Calculated properties

HSE06 gives Sr2Sc2(B2O5)(BO3)2 (P-1) a computed minimum direct band gap of 6.56 eV.
r2SCAN+U predicts that the (101) surface of K2V3O8 (P4bm) (remark: perhaps lowered by a distortion) has a surface energy per unit area of 0.7 J m-2.
r2SCAN+rVV10 gives triclinic Ag₈Hg₁₆In₇MoSe₃₂ (P1) a B_0 of 42 GPa.
r2SCAN, initial state alone gives monoclinic yttrium niobate (element: O) an average O 1s binding energy in the initial-state approximation of 526.40 eV and a largest initial-state O 1s core-level shift between any two sites of 0.03 eV.
r²SCAN gives tetragonal Sm₅Ga₂Bi (I4/mcm) (remark: 4f levels left out) a computed E_gap of 0.0 eV.
r2SCAN+U gives Y16Mo15PoO48 (P-1) a formation energy from the elements of -2.9 eV/atom.
HSE06+D3 gives orthorhombic Sc₃BO₆ (Cmc2₁) an average volume per atom of 10 Å³ per atom.
r²SCAN gives orthorhombic TiGeSi (Fdd2) a formation energy from the elements of -0.4 eV/atom.
HSE06 (on a learned potential's structures, which DFT didn't relax again where its forces were small, with any size correction from that potential's own relaxations, and in HSE06's lattice) gives monoclinic ordered In₀.₅GaAl₀.₅O₃ (Cm) (ion: Cu, by: interstitial, directions: 1) a lowest barrier to long-range interstitial Cu migration with the HSE06 hybrid functional of 0.222 eV.
r²SCAN gives post-perovskite magnesium metagermanate an average volume per atom of 9 Å³ per atom. Measurements on MgGeO3 (C2/c) find a volume of 10.88 Å³/atom (293 K, diffraction).
r²SCAN gives the (111) facet of orthorhombic AuZnAl (Fddd) an E_vac − E_F of 4.3 eV.
r²SCAN predicts that the (103) surface of Nb5Si3 (I4/mcm) has a surface energy per unit area of 2.7 J m-2.